orthorhombic Sc₂TiO₅ [Cmc2₁] by a search for surface states (r2SCAN) (remark: may differ on a face or cut of like energy) -> theoretical band gap narrowing due to unoccupied surface states 0.00 eV, theoretical in-gap extent of occupied surface states above the bulk VBM 0.32 eV, theoretical portion of the bandgap spanned by surface states 0.32 eV
monoclinic Sr₃Ta₂O₈ [C2/c] by DFT-r2SCAN -> ΔH_f -3.24 eV per atom
monoclinic MgSb₄Se₇ [C2/m] by r2SCAN+rVV10 -> ρ 5.48 g/cm3, formation energy ΔE_cp relative to the most competing phases 13 meV per atom, cohesive energy 3.13 eV per atom
orthorhombic NdNiSn [Pnma] by DFT-r2SCAN -> B_0 85 GPa
orthorhombic Sc₄HgS₂ [Cmcm] by DFT-r2SCAN -> magnetization M 0.00 μ_B/atom
monoclinic Au₇CdAl₂ [P2₁] by DFT-r2SCAN -> B_0 115 GPa
ottemannite (tin sesquisulfide) by DFT-r2SCAN -> ρ 4.45 g/cm3, formation energy ΔE_cp relative to the most competing phases -1 meV per atom, cohesive energy 3.57 eV per atom; vs observed: density = 4.806 g/cm³ (ottemannite, calculated from X-ray cell)
AgCu2PS4 [Pmn21], (010) surface by HSE06, as a correction to r2SCAN+rVV10 -> ionisation energy (IE) of the most stable crystal face calculated with HSE06 5.90 eV, E_vac − E_C (HSE06) 3.26 eV
tetragonal cobalt distannide [I4/mcm] by DFT-PBEsol -> magnetization M 0.00 μ_B/atom
orthorhombic yttrium orthoaluminate [Pnma] by DFT-HSE06 -> theoretical direct band gap 7.46 eV, ρ 5.37 g/cm3, formation energy ΔE_cp relative to the most competing phases 7 meV per atom; vs observed: density = 5.35 g/cm³ (orthorhombic perovskite)
LiBiTe2 [R-3m], neutral Bi vacancy, Bi-rich by r2SCAN+rVV10 -> formation energy E_f 2.75 eV
monoclinic Na₅Hf₂F₁₃ [C2/m] by a fit to the RPA's screening (on r2SCAN's bands) -> range-separation parameter μ 1.42 Å⁻¹
tetragonal ZrFe₂Si₂(0 0 1) [I4/mmm] by RPBE -> RPBE molecular adsorption energy of H₂ -0.11 eV
orthorhombic TiNb₃C₄(2 0 1) [Cmmm] by DFT (LDA) -> WF 3.97 eV
rhombohedral NdBrF₂ [R3̄m] by r2SCAN+rVV10 -> ρ 5.73 g/cm3, formation energy ΔE_cp relative to the most competing phases -14 meV per atom
wadsleyite-type cobalt(II) orthosilicate by r2SCAN+U -> ΔH_f -2.05 eV per atom; vs observed: Co2SiO4 (olivine, Pnma): formation enthalpy = -1412 kJ/mol, or -2.0906 eV/atom (298.15 K)
BaPd2Ge [Pnma] by DFT-r2SCAN -> average volume per atom 21.7 Å3/atom
monoclinic Rb₃InO₃ [P2₁/c] by DFT-r2SCAN -> average volume per atom 22.2 Å3/atom
tetragonal Ti₃Ge₂ [P4/mbm] by DFT-PBEsol -> shear modulus G 97 GPa, modulus of elasticity in tension 237 GPa
YWN2 [P-1] by r2SCAN+rVV10 -> B_0 264 GPa
tetragonal SnSi₃ [P4̄m2] by r2SCAN+rVV10 -> shear modulus G 52 GPa, modulus of elasticity in tension 128 GPa
orthorhombic Y₃Ni₂Al₉(1 2 3) [Immm], NSP calculation by DFT-r2SCAN -> surface energy σ 1.41 J/m²
rhombohedral Ag₃AsSe₃(112̄0) [R3c] by PET-MAD, on structures that it relaxed and DFT didn't (remark: on (11−20), S next to Ag, H to Se) -> dissociation barrier of adsorbed H₂S (MLIP, on MLIP-relaxed structures) 0.72 eV, energy of the H₂S dissociation transition state, optimised and evaluated with a machine-learned interatomic potential 0.00 eV, H₂S dissociation final-state energy E_FS (adjacent fragments, ML potential energies and geometries) -0.52 eV
sulvanite-type Cu₃NbTe₄(1 1 0) by DFT-r2SCAN -> surface energy σ 0.54 J/m²
Y4Mg3Rh2 [P2/m] by DFT-r2SCAN -> shear modulus G 24 GPa, modulus of elasticity in tension 63 GPa
Cd(VO)2(PO4)2 [P21/c] by r2SCAN+U -> average volume per atom 11.8 Å3/atom; vs observed: volume = 11.81 Å³/atom (diffraction)
monoclinic Sr₂Ag(AsO₄)₂(0 0 1) [C2/m] by the study of adsorption in HSE06 (starting from r2SCAN's structures) -> ΔE_H* (HSE06) -1.82 eV
Zr2BTe [P63/mmc] by DFT-r2SCAN -> ΔH_f -0.94 eV per atom
triclinic La₁₇YSc₆O₃₆ [P1] by DFT-HSE06 -> average volume per atom 16.3 Å3/atom
Cs₂Mg(SeO₄)₂·6H₂O Tutton's salt by DFT-r2SCAN -> B_0 24 GPa
monoclinic Rb₂₄La₇ReSb₁₆O₄₈ [Cm] by DFT-r2SCAN (remark: the magnetic order is undecided) -> largest atomic magnetic moment 1.20 μ_B, magnetisation μ_0M 0.02 T
tetragonal YRhIn₅(1 1 2) [P4/mmm] by RPBE (remark: on (112)) -> dissociative adsorption barrier of gas-phase O₂ (RPBE) 0.00 eV